Computed values

Compound; Symmetry; Case; Functional; Remark; Result; experimental value
La₄NiS₄Sr; Cmcm, no. 63; -; PBEsol; -; net magnetization 0.00 μB/atom; -
ordered Sr₀.₂₅Ca₀.₇₅O; Pm3̄m, no. 221; -; r2SCAN; -; "theoretical density 3.83 g cm⁻³; E_hull (compound itself excluded from the hull) 45 meV/atom; E_coh 5.54 eV/atom"; -
O₃TiZr₂; P6̄2m, no. 189; -; r2SCAN; -; formation energy per atom -2.85 eV/atom; -
nickel(II) tellurite(001) surface; Pnma, no. 62; -; r2SCAN+U; -; IP 5.94 eV; -
As₂S₆Ta₉; P6̄2m, no. 189; -; r2SCAN; -; "theoretical density 10.72 g cm⁻³; E_hull (compound itself excluded from the hull) 152 meV/atom; E_coh 6.34 eV/atom; total density of states (TDOS) at E_F 0.32 per eV per atom"; -
AlGe3V8O16; P-4m2; neutral O vacancy; r2SCAN; -; M_tot(with vacancy) − M_tot(pristine) 0.27 Bohr magnetons; -
LaO₇Sr₂V₂; I4/mmm, no. 139; double counting: following, kelvin: 600; r2SCAN+DMFT at 600 K; -; DMFT magnetic-ion character of the band-edge states (lesser of the two edge values, 0 if there is no gap or a broad band defines it) 0.00 %; -
La₂Pt₆Si; P4mm, no. 99; -; LDA; -; "shear elastic modulus 57 GPa; Young's modulus E 154 GPa"; -
Cd2AlPaO6; P21/c; -; r2SCAN; -; formation energy per atom -2.62 eV/atom; -
Au₄Mg₃Pt₇; Cmmm, no. 65; -; r2SCAN; -; average volume per atom 15.9 Å³/atom; -
CTi₃Zn; Pm3̄m, no. 221; -; r2SCAN; -; "shear elastic modulus 117 GPa; Young's modulus E 282 GPa"; -
Cu2NiMn3O8; Cm; -; r2SCAN+U; the magnetic order is undecided; net magnetization 0.64 μB/atom; CuNi0.5Mn1.5O4 (alloy, spinel): saturation moment per atom = 0.45 μB (4.2 K)
NaPd₆Sc; P4/mmm, no. 123; -; r2SCAN; -; formation energy per atom -0.46 eV/atom; -
BeO₄SiZn; I4̄, no. 82; -; r2SCAN; -; average volume per atom 10.2 Å³/atom; -
RaSnAs2; I4/mcm; -; r2SCAN+rVV10; -; "shear elastic modulus 27 GPa; Young's modulus E 67 GPa"; -
Co₂FeSi; Fm3̄m, no. 225; -; r2SCAN; -; "theoretical density 7.63 g cm⁻³; E_hull (compound itself excluded from the hull) -43 meV/atom; E_coh 5.11 eV/atom; total density of states (TDOS) at E_F 0.17 per eV per atom"; -
CdCs₂HfS₄; Fddd, no. 70; -; r2SCAN+rVV10; -; net magnetization 0.00 μB/atom; -
PrOs4As12; Im-3; -; r2SCAN; 4f levels left out; calculated VBM–CBM gap 0.00 eV; band gap = 0 eV (filled skutterudite, a metal, no gap)
tin niobate; P3, no. 143; -; r2SCAN; -; average volume per atom 14.1 Å³/atom; SnNb2O6 (C2/c): volume = 12.87 Å³/atom (diffraction)
ordered W₀.₅Mo₀.₅Se₂; Pmma, no. 51; -; r2SCAN+rVV10; -; bulk modulus 51 GPa; -
Cu₂RaS₄Ti(010) surface; Ama2, no. 40; -; HSE06, as a correction to r2SCAN+rVV10; -; "HSE06-calculated ionization energy (IE) 4.68 eV; hybrid-functional (HSE06) electron affinity at the most stable facet 2.23 eV"; -
IrO₉V₃; P6₃/mmc, no. 194; -; r2SCAN+U; -; theoretical density 3.17 g cm⁻³; -
Hf₆O₁₃Sn; P1̄, no. 2; -; r2SCAN; -; "area-weighted mean surface energy from the Wulff construction 0.53 J m⁻²; percentage area of the main crystallographic form in the equilibrium habit 71 %; flatness of the equilibrium crystal shape 4.91; particle elongation (Gibbs–Wulff construction) 1.12; particle sphericity from the Wulff construction 0.60; formation energy of a 5-nanometer particle -3.428 eV/atom"; -
C₂₄Ca₁₁Zn; Pm, no. 6; -; r2SCANh; -; calculated VBM–CBM gap 3.32 eV; -